Simulation summary

| Formula | Symmetry | System | Functional | Cell volume per atom [Å³/atom] | experiment |
|---|---|---|---|---|---|
| Ga₂La | P6/mmm | -1% [11̄00] uniaxial strain | DFT (PBEsol) | 23.0 | unstrained Ga2La (P6/mmm): volume 23.79 Å³/atom (diffraction) |
| YPd2Zn3 | P6/mmm | - | r²SCAN+rVV10 | 16.7 | - |
| potassium hexafluoroaluminate | Fm3̄m | starting from the Immm structure | DFT (LDA) | 14.6 | - |
| IrMoO5 | Amm2 | at 2 GPa | DFT (PBEsol) | 12.8 | - |